Crystal & Space group & Case & Theory & Theoretical band gap [eV] & observed \\
\hline
GaAlO3 & R3c & - & GGA-PBE & 3.97 & GaAlO3 (alloy, R-3c): band gap 6.45 eV (film, XPS energy-loss onset) \\
zinc-blende TiC & F-43m & - & GGA-PBE & 0.45 & - \\
In2Ga2P3As & Pmm2, orthorhombic & +1% uniaxial strain along [100] & GGA-PBEsol & 0.55 & - \\
CePd2Si2 & I4/mmm & -1.6% biaxial strain in the (001) plane & PW91 & 0.00 & unstrained CePd2Si2 (I4/mmm): band gap 0 eV (a metal, no gap) \\
Zn2STe & P3m1, trigonal & - & HSE & 1.28 & ZnS0.5Te0.5 (alloy): band gap 2.36 eV \\
Ta2NbN3 & P-6, hexagonal & +1% biaxial strain in the (10-10) plane, other dimensions held & GGA-PBEsol & 0.00 & - \\
LaLuO3 & P3m1, trigonal & -0.75% biaxial strain in the (0001) plane & GGA-PBEsol & 4.16 & LaLuO3 (Pnma): optical gap 5.6 eV (at an unstated temperature, on a single crystal) \\
MgAl2HfO6 & R32 & - & LDA & 3.57 & - \\
MoRu9 & P-6m2, hexagonal & -1.5% biaxial strain in the (0001) plane, other dimensions held & r²SCAN & 0.00 & - \\
Al2O3 & Pna21 & - & HSE & 7.01 & Al2O3 (α, R-3c): band gap 8.8 eV (direct) \\
Cs2YAgF6 & Fm-3m, cubic & +4.5% biaxial strain in the (110) plane & HSE06@PBE & 5.27 & - \\
PbGeSe2Te & - & two-dimensional structure, on the lattice of PbSnSe2Te & LDA (VWN) & 0.00 & - \\
CoSe & P63/mmc, hexagonal & at 3 GPa & HSE & 0.00 & - \\
La2YCu3O6 & C2/m, monoclinic & - & GGA-PBEsol & 2.45 & - \\
KScSn2O6 & Amm2, orthorhombic & - & r2SCAN+rVV10 & 2.06 & - \\
rutile TiO2 & P42/mnm, tetragonal & - & GLLB-SC & 3.87 & band gap 3.03 eV (rutile) \\
Cd3In2SnO8 & Cm, monoclinic & - & HSE06@PBE & 1.66 & - \\
ZnTe & P6222, hexagonal & - & GW (G₀W₀@PBE) & 1.17 & ZnTe (cubic, F-43m): band gap 2.26 eV (300 K) \\
TiVO4 & Cmmm, orthorhombic & -1% uniaxial strain along [001] & GGA-PBE & 0.00 & - \\
L10 PdZn & - & +2% uniaxial strain along [100], other dimensions held & GGA-PBE & 0.00 & - \\
B-Ta2O5 & C2/c, monoclinic & at 2 GPa & r2SCAN+rVV10 & 3.65 & Ta2O5 (phase not stated) at ambient pressure: band gap 3.9 eV \\
Ga3PAs2 & Cc, monoclinic & - & HSE06@PBE & 1.78 & - \\
InNbO4 & P-4m2, tetragonal & - & GW (G₀W₀@PBE) & 3.17 & - \\
Ba2SrTi3O9 & P3m1, trigonal & - & GGA-PBEsol & 2.41 & - \\
CaCO3 & Pnma & +2.4% biaxial strain in the (001) plane & PBE+D3 & 4.79 & - \\
Bi4PO4Cl & C2/m & - & HSE & 1.03 & - \\
YVO4 & Cmmm, orthorhombic & at 7.5 GPa & PBE0 & 2.75 & YVO4 (zircon, I41/amd) at ambient pressure: band gap 3.8 eV (single crystal, optical absorption and reflectance) \\
wurtzite GaAs & P63mc & - & GW (G₀W₀@PBE) & 0.96 & GaAs (phase not stated): band gap 1.42 eV (approximate, undoped) \\
RuIrSi4 & R-3m & +1% biaxial strain in the (0001) plane, other dimensions held & GGA-PBE & 0.00 & - \\
BaSnNb2O6 & P4/mmm, tetragonal & - & GGA-PBE & 0.00 & - \\
Ni4BC & I422 & - & WC & 0.00 & - \\
AgCu3OS & R3m, rhombohedral & - & GW (G₀W₀@PBE) & 1.79 & - \\